Within a search for hops corrected in HSE06 (with a learned potential, which alone relaxed some or all structures), LuScSiO5 in C2/c (ion: Cu, by: interstitial, directions: 1) is found to have a migration barrier for interstitial Cu along the easiest path, by HSE06 of 1.024 eV.

the LaB2C(0001) surface in R-3m was studied in the study of adsorption in HSE06 (starting from r2SCAN's structures), where its adsorption energy of O by HSE06 equals -1.753 eV.

V2CN in R-3m was studied in r2SCAN, where its net moment equals 0.0 μB per atom.

Ag2CuPSe4 in I-42m was studied in HSE06, where its calculated least direct gap equals 0.97 eV.

the Cu9Al27As18Se17S(001) surface in Pmm2 was studied in r2SCAN, where its surface energy equals 0.6 J/m².

Within r2SCAN, the Sr3Cu8Sn4(11-20) surface in P63mc is found to have a surface energy of 0.9 J/m².

Within an optimally tuned hybrid (PBE-based), willemite-type Zn2GeO4 is found to have a tuned share of exact exchange at short range of 29.4 % and a spread of the Wannier function that it's tuned on of 0.86 Å².

Within r2SCAN, Sr3LaMg4 in P4/mmm is found to have a calculated band gap of 0.0 eV.

the AgCdGaTe3(310) surface in C2221 was studied in the study of adsorption in HSE06 (starting from r2SCAN+rVV10's structures), where its adsorption energy of O by HSE06 equals 1.71 eV, its adsorption energy of S by HSE06 equals 0.61 eV and its adsorption energy of O less that of S by HSE06 equals 1.102 eV.

Within r2SCAN, a dilute Cr solute in Ta3W in Immm is found to have a heat of solution of Cr of 0.47 eV, a heat of solution of Cr at saturation of 0.47 eV and a change of volume by one atom of Cr of -3.8 Å³.

Measurements on YVO4 (I41/amd) find a bulk modulus of 130 GPa (powder, high-pressure X-ray diffraction in nitrogen). Within r2SCAN, YVO4 in Cmcm is found to have a bulk modulus of 72 GPa.

Sc2Co12P7 in P-6 was studied in r2SCAN, where its net moment equals 0.3 μB per atom.

Within r2SCAN+U, a neutral O vacancy defect in corundum-type Cr2O3 is found to have a change of the net moment by a vacancy of 0.00 μB.

Within HSEsol, TlAg3Cu4Al8Te16 in I-4 is found to have a net moment of 0.0 μB per atom.

Sc2MgN in P63/mmc was studied in PBEsol, where its net moment equals 0.0 μB per atom.

SrCrF4 in I4/mcm was studied in HSE06, where its energy of formation equals -3.5 eV per atom.